Calculated properties

When SnCu<sub>2</sub>Ag (space group P2<sub>1</sub>/m) is calculated with r2SCAN meta-GGA, the cell length a is 4.890 angstrom, the b-axis lattice constant is 4.410 angstrom and the c-axis length is 5.820 angstrom.

When a neutral O monovacancy (site 3 of 3) in TiSi<sub>3</sub>O<sub>8</sub> (space group C2/m) (calculated in a cell of 36 atoms) is calculated with DFT (PBE), the mean radial displacement of the defect's first coordination shell (positive outward) is 0.133 angstrom and the largest displacement of a host atom is 0.181 angstrom.

We ran DFT-LDA on CsRbMg2Cl6 (space group P-6m2) (remark: doubtful: it includes the strain energy of another functional's geometry) and found that its formation energy is -2.13 eV atom⁻¹.

We ran DFT (PBEsol) on VTiO<sub>4</sub> (space group P-42<sub>1</sub>m) and found that its DOS within ~0.4 eV of E<sub>F</sub> is 0.394 states/eV per atom, its spin polarisation in the vicinity of the Fermi level is 81.08 % and its highest spin magnetic moment among all atomic sites is 0.725 μ_B.

When the Cd<sub>2</sub>PbS<sub>3</sub>(100) surface (space group Imm2) (6.3-Å-thick slab) is calculated with HSE06@PBE, the valence band maximum below the vacuum level is 5.58 eV.

When the GeSiO<sub>4</sub>(100) surface (space group Cmmm) (12.3-Å-thick slab) is calculated with HSE06@PBE, the computed minimum direct band gap is 4.465 eV.

We ran DFT (PBEsol) on Hf5TiN6 (space group P-3m1) and found that its DOS within ~0.4 eV of E<sub>F</sub> is 0.324 states/eV per atom.

When the YNaAsBr(11-20) surface (space group R3m) (8.2-Å-thick slab) is calculated with DFT-LDA, the average nearest-neighbor distance is 2.745 angstrom, the slab thickness d between the centres of the outermost atoms is 6.582 angstrom and the minimum nearest-neighbour distance is 2.633 angstrom.

We ran PET-OMAD-S (machine-learned potential) on Pd<sub>4</sub>TeSe<sub>7</sub> (space group P3m1) and found that its K<sub>0</sub> is 71 GPa.

We ran DFT (PBEsol) on the Ni<sub>4</sub>GeSi(010) surface (space group Pmn2<sub>1</sub>) (15.0-Å-thick slab) and found that its vacuum work function is 4.70 eV.

We ran DFT (PBEsol) on a neutral Ca antisite on the Zn site in ZnIrHfCa (space group F-43m) (calculated in a cell of 32 atoms) and found that its DOS within ~0.4 eV of E<sub>F</sub> is 0.580 states/eV per atom.

We ran HSE06@PBE on the AlGaO<sub>3</sub>(11-20) surface (space group R-3) (9.9-Å-thick slab) and found that its computed energy band gap is 3.88 eV. Measurements on AlGaO3 (alloy, R-3c) find a band gap of 6.45 eV (film, XPS energy-loss onset).